Calculated properties

At the ωB97X level, triclinic C12H4I4Se2S4 [No. 2] (at 2 GPa) shows a computed direct gap Eg,dir of 3.635 eV.

According to PBEsol, orthorhombic ZnSiO3 (zinc metasilicate) [No. 62] (on the lattice of ZnGeO3) has a computed direct gap Eg,dir of 2.461 eV.

According to evGW0@PBEsol, orthorhombic LiAgAl2Sn2Se8 [No. 44] (+1% uniaxial strain along [001]) has a computed direct gap Eg,dir of 0.703 eV and a median optical transition energy E_med of 5.079 eV.

At the B1WC level, monoclinic HgN3 (mercurous azide) [No. 14] (at 1.5 GPa) shows a computed direct gap Eg,dir of 3.416 eV.

At the HSE06 level, monoclinic Li2HgSiSSe3 [No. 8] shows a computed direct gap Eg,dir of 2.436 eV and a directionally averaged hole effective mass (harmonic mean) of 1.001 m0.

According to HSE12, monoclinic C18Br2F10N2S2 [No. 14] has a computed direct gap Eg,dir of 3.487 eV.

According to r2SCAN, Lu4AlSiNO8 [P21/c] has a computed direct gap Eg,dir of 4.352 eV.

According to HSE06, monoclinic CsBi4Te6 (cesium bismuth telluride) [No. 12] has a computed direct gap Eg,dir of 0.820 eV and a directionally averaged hole effective mass (harmonic mean) of 0.188 m0. When it is measured, the band gap is 0.1 eV (powder, 295 K, infrared diffuse reflectance).

According to evGW0@r²SCAN, rhombohedral YIn5AlN7 [No. 160] has a computed direct gap Eg,dir of 1.338 eV.

At the HSE06 level, chalcopyrite ZnSiP2 [I-42d] shows a computed direct gap Eg,dir of 2.006 eV. In experiments on it, the smallest direct gap is 2.96 eV (300 K, electroreflectance).

At the HSE06 level, tetragonal LaYTa2O8 [No. 82] shows a computed direct gap Eg,dir of 6.271 eV.

At the HSE06 level, monoclinic Rb4CuAu3O8 [No. 8] (remark: doubtful: two programs disagree under PBEsol) shows a computed direct gap Eg,dir of 2.459 eV.

According to HSE06, monoclinic CsAgCdS2 [No. 13] has a computed direct gap Eg,dir of 3.229 eV. When CsAgCdS2 (alloy, I4/mmm) is measured, the band gap is 2.42 eV (diffuse reflectance).

At the HSE06 level, monoclinic Ag2CdSnSe3Te [No. 8] shows a computed direct gap Eg,dir of 0.668 eV and a directionally averaged hole effective mass (harmonic mean) of 0.224 m0.

According to B1WC, TlH2N [P21/m] has a computed direct gap Eg,dir of 1.829 eV.

At the r2SCAN level, monoclinic V2MoO8 [No. 12] (remark: doubtful: the gap is so narrow that the bands may be crossed or inverted) shows a computed direct gap Eg,dir of 1.092 eV.